DFT results

Q: What does HSE06+D3 give for dhcp lanthanum (P6_3/mmc)?
A: The unit-cell parameter a is 3.662 Å and the unit-cell parameter c is 11.636 Å.
In experiments on it, a = 3.772 Å (double hexagonal close-packed (alpha)).

Q: What does BLYP give for C15 ZrCo2 (Fd-3m)?
A: The unit-cell parameter a is 6.983 Å.
In experiments on it, a = 6.94 Å (MgCu2 type).

Q: What does BLYP give for kesterite copper zinc germanium selenide?
A: The unit-cell parameter a is 5.793 Å and the unit-cell parameter c is 11.514 Å.
Measurements on it find a = 5.607, c = 11.04 Å (powder XRD).

Task: estimate the r2SCANh result for HgCl2 (Pnma).
Answer: unit-cell parameter a 12.919 Å, unit-cell edge length b 5.997 Å and unit-cell parameter c 4.382 Å
In the lab, HgCl2 (Pnma) shows a = 12.776, b = 5.986, c = 4.333 Å (on the paper's own axes).

Q: What does HSEsol give for C14 TaFe2?
A: The unit-cell parameter a is 4.892 Å and the unit-cell parameter c is 7.929 Å.
In the lab, TaFe2 (P63/mmc) shows a = 4.8, c = 7.84 Å (MgZn2 type (C14)).

Task: estimate the AM05 result for FeGe2 (I4/mcm).
Answer: unit-cell parameter a 5.804 Å and unit-cell parameter c 4.866 Å
Measurements on it find a = 5.911, c = 5.001 Å (C16 type).

Task: estimate the revPBE result for scheelite-type europium(II) tungstate.
Answer: unit-cell parameter a 5.494 Å and unit-cell parameter c 12.143 Å
As measured, EuWO4 (I41/a) has a = 5.411, c = 11.936 Å (scheelite type).

Task: estimate the HSE06+D3 result for Mg7Si4O14(OH)2 (C2).
Answer: unit-cell parameter a 10.101 Å, unit-cell edge length b 11.498 Å, unit-cell parameter c 5.621 Å and ∠(a, c) 126.45 deg